Q: What does SevenNet-l3i5 (machine-learned potential) give for Mg2CuAs2O8 (P-1)?
A: The GH is 34.95 GPa, the Hill-averaged Young's modulus is 89.44 GPa, the Poisson's ratio (Hill) is 0.279, the longitudinal wave speed cL in a polycrystal is 5.377 km s⁻¹, the speed of sound (shear waves, polycrystal) is 2.975 km s⁻¹ and the ΘD (elastic) is 423.9 K.

Q: What does MACE-MPA-0 (machine-learned potential) give for FeN₂ (No. 58) (remark: doubtful: it relaxed to a cell whose proportions differ from the given one's by over 8%)?
A: The GH is 120.3 GPa, the Hill-averaged Young's modulus is 309.4 GPa, the Poisson's ratio (Hill) is 0.286, the longitudinal wave speed cL in a polycrystal is 8.246 km s⁻¹, the speed of sound (shear waves, polycrystal) is 4.513 km s⁻¹ and the ΘD (elastic) is 753.5 K.

Task: estimate the MACE-MPA-0 (machine-learned potential) result for Hf₄Se (No. 122).
Answer: GH 33.29 GPa, Hill-averaged Young's modulus 92.14 GPa, C11 227.4 GPa, C12 106.6 GPa, C13 88.87 GPa and C33 179.3 GPa

Q: What does PET-MAD-S 1.6 (machine-learned potential) give for ordered CdS₀.₆Te₀.₄ (No. 160)?
A: The GH is 15.52 GPa, the Hill-averaged Young's modulus is 42.09 GPa, the C11 is 73.94 GPa, the C12 is 37.57 GPa, the C13 is 33.51 GPa and the C33 is 80.26 GPa.

Q: What does GFN1-xTB (tight binding) give for Sn₅Ge₃Si₄ (No. 156)?
A: The GH is 23.32 GPa, the Hill-averaged Young's modulus is 62.15 GPa, the C11 is 93.16 GPa, the C12 is 41.17 GPa, the C13 is 41.85 GPa and the C33 is 126.1 GPa.

Task: estimate the SevenNet-l3i5 (machine-learned potential) result for Y₂ZnAl (No. 123).
Answer: GH 21.27 GPa, Hill-averaged Young's modulus 57.42 GPa, C11 77.44 GPa, C12 53.78 GPa, C13 58.34 GPa and C33 78.70 GPa

Experiment gives KFeCl3 (Pnma) an ordered moment of 4.1 μB (for Fe, 4.2 K, neutron diffraction).
Task: estimate the PBEsol result for KFeCl₃ (No. 12).
Answer: GH 6.29 GPa, Hill-averaged Young's modulus 16.28 GPa, largest on-site spin moment 3.306 Bohr magnetons, Poisson's ratio (Hill) 0.294, longitudinal wave speed cL in a polycrystal 2.922 km s⁻¹ and speed of sound (shear waves, polycrystal) 1.579 km s⁻¹

Task: estimate the PET-OMat-S (machine-learned potential) result for FeRh₅Ga₄ (No. 123).
Answer: GH 64.52 GPa, Hill-averaged Young's modulus 172.6 GPa, C11 241.8 GPa, C12 144.5 GPa, C13 145.6 GPa and C33 242.0 GPa

Task: estimate the PET-MAD-S 1.6 (machine-learned potential) result for Sc₄ZrN₄ (No. 87).
Answer: GH 137.6 GPa, Hill-averaged Young's modulus 325.2 GPa, C11 356.5 GPa, C12 67.41 GPa, C13 85.65 GPa and C33 343.8 GPa

Task: estimate the MACE-MPA-0 (machine-learned potential) result for Zr₈Ga₃Co (No. 89).
Answer: GH 30.24 GPa, Hill-averaged Young's modulus 81.98 GPa, highest phonon frequency at q = 0 for the cell used in the calculation 169.2 cm⁻¹, Zr₂Co–Zr₂Ga mixing energy (I4/mcm endmembers as reference) 22.45 meV atom⁻¹, Poisson's ratio (Hill) 0.355 and longitudinal wave speed cL in a polycrystal 4.412 km s⁻¹

Q: What does PBEsol give for NaTl2BiI6 (R3)?
A: The GH is 3.01 GPa, the Hill-averaged Young's modulus is 8.42 GPa, the C11 is 20.44 GPa and the C12 is 15.83 GPa.

Task: estimate the MACE-MPA-0 (machine-learned potential) result for Zr4CuGa (P4/mcc).
Answer: GH 26.32 GPa, Hill-averaged Young's modulus 72.19 GPa, C11 124.0 GPa, C12 95.10 GPa, C13 71.46 GPa and C33 121.9 GPa

Task: estimate the MACE-MPA-0 (machine-learned potential) result for Ir₂RhCo₃ (No. 156).
Answer: GH 128.2 GPa, Hill-averaged Young's modulus 331.7 GPa, C11 521.2 GPa, C12 197.1 GPa, C13 142.7 GPa and C33 421.5 GPa

As measured, GaP (F-43m) has a shear modulus of 55.3 GPa (isotropic average of measured elastic constants) and a Young's modulus of 142 GPa.
Task: estimate the r²SCAN result for GaP (P42/mnm).
Answer: GH 42.41 GPa, Hill-averaged Young's modulus 108.4 GPa, C11 124.4 GPa, C12 61.81 GPa, C13 46.69 GPa and C33 178.3 GPa

Q: What does SevenNet-0 (machine-learned potential) give for Zr₅MnSb₂ (No. 140)?
A: The GH is 30.30 GPa, the Hill-averaged Young's modulus is 82.55 GPa, the C11 is 154.1 GPa, the C12 is 90.67 GPa, the C13 is 70.43 GPa and the C33 is 134.3 GPa.

Q: What does r²SCAN give for ordered ZnSe₀.₂₅Te₀.₇₅ (No. 8)?
A: The GH is 26.25 GPa, the Hill-averaged Young's modulus is 67.58 GPa, the Poisson's ratio (Hill) is 0.287, the longitudinal wave speed cL in a polycrystal is 3.963 km s⁻¹, the speed of sound (shear waves, polycrystal) is 2.165 km s⁻¹ and the ΘD (elastic) is 240.2 K.